Within r2SCAN meta-GGA, Fe7Co8Sb [Pm-3m] is found to have a modulus of rigidity of 103 GPa and a Young's modulus E of 260 GPa.
InSe [R-3] was studied in r2SCAN+rVV10, where its modulus of rigidity equals 10 GPa and its Young's modulus E equals 26 GPa.
FeAlRh2O6 [R3, #146] was studied in r2SCAN+U, where its modulus of rigidity equals 98 GPa and its Young's modulus E equals 258 GPa.
Within r2SCAN meta-GGA, CaMnIrO6 [P-31c, #163] is found to have a modulus of rigidity of 54 GPa and a Young's modulus E of 140 GPa.
LiY2O3 [Cmmm, #65] was studied in r2SCAN meta-GGA, where its modulus of rigidity equals 85 GPa and its Young's modulus E equals 215 GPa.
K4Si2(OH)F11 [P212121, #19] was studied in r2SCAN meta-GGA, where its modulus of rigidity equals 10 GPa and its Young's modulus E equals 27 GPa.
Within r2SCAN meta-GGA, BaZnGe [P63/mmc, #194] is found to have a modulus of rigidity of 33 GPa and a Young's modulus E of 80 GPa.
AgZn2InSe4 [P-3m1, #164] was studied in r2SCAN+rVV10, where its modulus of rigidity equals 20 GPa and its Young's modulus E equals 54 GPa.
CdZn2TeSe2 [Cc, #9] was studied in r2SCAN+rVV10, where its modulus of rigidity equals 22 GPa and its Young's modulus E equals 58 GPa.
Within r2SCAN meta-GGA, W2MoN6 [R32, #155] is found to have a modulus of rigidity of 233 GPa and a Young's modulus E of 577 GPa.
Within r2SCAN meta-GGA, ThFe2B2 [Cmmm, #65] is found to have a modulus of rigidity of 81 GPa and a Young's modulus E of 202 GPa.
Within r2SCAN meta-GGA, La2FeNi9 [Immm, #71] is found to have a modulus of rigidity of 58 GPa and a Young's modulus E of 154 GPa.
Within r2SCAN meta-GGA, LiBr [F-43m] is found to have a modulus of rigidity of 7 GPa and a Young's modulus E of 20 GPa. As measured, LiBr (NaCl structure, Fm-3m) has a Young's modulus of 37.67 GPa (polycrystal, 298 K, Voigt-Reuss-Hill average of single-crystal constants, from single-crystal elastic constants). As measured, LiBr (rock salt, Fm-3m) has a shear modulus of 14.7 GPa (300 K, Hill average of single-crystal elastic constants, ultrasonic pulse).
Li4Cu5O10 [C2/m, #12] was studied in r2SCAN meta-GGA, where its modulus of rigidity equals 46 GPa and its Young's modulus E equals 117 GPa.
K2NaMnH6 [P-3m1, #164] was studied in r2SCAN meta-GGA, where its modulus of rigidity equals 7 GPa and its Young's modulus E equals 18 GPa.
Within r2SCAN meta-GGA, MnGeTe3 [R-3, #148] is found to have a modulus of rigidity of 10 GPa and a Young's modulus E of 27 GPa.
Be3P2 [P42/nmc, #137] was studied in r2SCAN meta-GGA, where its modulus of rigidity equals 77 GPa and its Young's modulus E equals 182 GPa.
ilmenite-type CaPbO3 [R-3, #148] was studied in r2SCAN+rVV10, where its modulus of rigidity equals 48 GPa and its Young's modulus E equals 128 GPa.
LuScMn2Si2 [P21/c, #14] was studied in r2SCAN meta-GGA, where its modulus of rigidity equals 71 GPa and its Young's modulus E equals 169 GPa.
Within r2SCAN meta-GGA, Ga2O3 [Fddd, #70] is found to have a modulus of rigidity of 91 GPa and a Young's modulus E of 230 GPa. As measured, Ga2O3 (C2/m) has a shear modulus of 79.9 GPa (single crystal, resonant ultrasound spectroscopy). As measured, Ga2O3 (β, C2/m) has a Young's modulus of 228 GPa (Voigt average from measured single-crystal stiffnesses).
Within r2SCAN+D4, TaNbW2S8 [Pmm2, #25] is found to have a modulus of rigidity of 33 GPa and a Young's modulus E of 83 GPa.
Within r2SCAN meta-GGA, YMn3AlGe [P-6m2] is found to have a modulus of rigidity of 64 GPa and a Young's modulus E of 151 GPa.
Within r2SCAN+U, TiVO4 [P21] is found to have a modulus of rigidity of 100 GPa and a Young's modulus E of 261 GPa.
Within r2SCAN+rVV10, SrSn2 [R-3m, #166] is found to have a modulus of rigidity of 28 GPa and a Young's modulus E of 69 GPa.